r²SCAN+D3(BJ) predicts that PdNb2S4Se2 (C2/m) has a lattice constant a of 12.14 Å, a lattice constant b of 3.301 Å, a lattice constant c of 9.953 Å, a density of 5.304 g/cm³, a mean distance to the nearest neighbour of 2.425 Å and a β of the conventional cell of 114.8 °.

GGA-PBEsol gives orthorhombic Zn3BeS4 (Amm2, No. 38) a bulk modulus of 82 GPa.

GGA-PBEsol gives C15b Ni5Zr a volume of 12.0 Å³ per atom.

GGA-PBEsol gives tetragonal Ga2ZnCoLa (I-4m2, No. 119) (remark: without LO-TO splitting) a highest zone-center phonon frequency of 235 cm⁻¹.

r²SCAN predicts that trigonal ZrSiC2 (P3m1, No. 156) (pressurized to 7.5 GPa) has a lattice constant a of 3.330 Å, a lattice constant c of 5.338 Å, a density of 4.643 g/cm³, a mean distance to the nearest neighbour of 1.930 Å, a shortest distance from Si to its first shell of neighbours of 1.832 Å and a longest distance from Si to its first shell of neighbours of 1.983 Å.

SevenNet-l3i5 (machine-learned potential) predicts that tetragonal BiNaF4 (I41/amd, No. 141) (remark: without LO-TO splitting) has a highest zone-center phonon frequency of 403 cm⁻¹.

HSE gives orthorhombic Ta2AlLuO8 (Cmmm, No. 65) (lattice parameters set to ScAlTa2O8 values) a mean distance to the nearest neighbour of 1.942 Å and a mean distance from the Lu site to its 6 nearest neighbours of 2.150 Å.

optB86b-vdW gives Ba2SrCaAg (P4/mmm) a density of states within about 0.2 eV of the Fermi level of 0.967 states/eV per atom.

GW (G0W0 from PBEsol) predicts that orthorhombic PbHfGe2O8 (Pmmm, No. 47) has a calculated band gap of 1.61 eV.

r²SCAN predicts that orthorhombic Al4InAs3Sb2 (Imm2, No. 44) has a lattice constant a of 4.220 Å, a lattice constant b of 4.220 Å, a lattice constant c of 29.77 Å, a density of 4.329 g/cm³ and a mean distance to the nearest neighbour of 2.554 Å.

MS2 predicts that tetragonal Ag2Zr (I4/mmm, No. 139) has a density of states within about 0.2 eV of the Fermi level of 0.541 states/eV per atom and a mean Fermi velocity of 2.469 10⁵ m/s.

r²SCAN+rVV10 gives tetragonal PbSe (P4/nmm, No. 129) a lowest optical phonon at the zone centre (negative if imaginary) of 49.73 cm⁻¹.

r²SCAN predicts that orthorhombic InAg2 (Cmcm, No. 63) (remark: doubtful: the k-mesh, or the interpolation on it, may be too coarse; without LO-TO splitting) has a highest zone-center phonon frequency of 160 cm⁻¹.

GGA-PBEsol gives orthorhombic Li2Rb2TeSe (Imma, No. 74) (uniaxial strain ∥ [001]: -1%) an energy relative to the unstrained cell of 0.215 meV/atom and a uniaxial stress, positive in tension of -0.243 GPa.

MACE-MPA-0 (machine-learned potential) predicts that tetragonal PdFe2NbTi2 (I4/mmm, No. 139) has a volume of 14.3 Å³ per atom.

When Al2Y (Fd-3m) is measured, the formation enthalpy is -160.4 kJ/mol (Calvet calorimetry). BLYP predicts that hexagonal Al2Y (P6/mmm, No. 191) has a formation energy of -0.57 eV per atom.